Cs5RbCl6 (P-3m1) by PBEsol -> E_f -2.0 eV atom⁻¹
AsNb (P63mc) by PW91 (remark: doubtful) -> electronic DOS in a window of about ±0.2 eV centered on the Fermi energy 0.638 states/eV per atom
MnTe (P63/mmc), +1.5% biaxial strain in the (11-20) plane, other dimensions held by PBEsol -> magnetization M 0.0 Bohr magnetons per atom
C6La (P63/mmc) by PBE+D3(BJ) -> electronic DOS in a window of about ±0.4 eV centered on the Fermi energy 0.223 states/eV per atom
CrHfN2 (P-6m2) by RPBE -> magnetization M 0.5 Bohr magnetons per atom
SSeV, atomically thin sheet, fixed MoSSe cell by PBEsol -> magnetization M 0.3 Bohr magnetons per atom
NaSbSeTe, sheet, +2.4% uniaxial strain along a shortest lattice vector, other dimensions held by PBEsol -> harmonic mean of the directional hole effective masses 0.107 m_0, E_strain 3.227 meV/atom, σ_2D (uniaxial, tensile positive) 2.018 N/m
chalcopyrite CuInSe2 (I-42d), -1% uniaxial strain along [001] by PBEsol -> E_strain 0.289 meV/atom, applied uniaxial stress (σ > 0 for tension) -0.364 GPa
Ga3AlO6 (Cm), +1.6% biaxial strain in the (001) plane, other dimensions held by HSE06@PBE -> computed smallest valence-to-conduction band gap at the same k-point 4.303 eV; vs lab value: Al0.5Ga1.5O3 (alloy, monoclinic beta, C2/m): band gap 5.15 eV (film, XPS energy loss onset)
Tm2CoGe2 (C2/m) by PBE -> a 10.28 Å, length of lattice vector b 4.159 Å, lattice parameter c 10.07 Å, β angle of the conventional unit cell 117.4 °
AsNi2Sb (P-6m2) by SevenNet-l3i5 (machine-learned potential) -> volume per atom 16 Å^3/atom
Zn2SnGeO6 (R3) by PBE+U -> harmonic mean of the directional hole effective masses 2.540 m_0
F5Li2OV (P31) by PBE+U -> a 4.961 Å, lattice parameter c 13.42 Å
AlN, atomically thin sheet by PBE -> E_vac − E_CBM 1.9 eV
Li2HfMoO6 (R3) by PBE (remark: doubtful: it includes the strain energy of another functional's geometry) -> E_f -2.5 eV atom⁻¹
YLuSi2O7 (C2), -2.25% biaxial strain in the (001) plane, other dimensions held by PBE0@PBE -> computed band gap 7.7 eV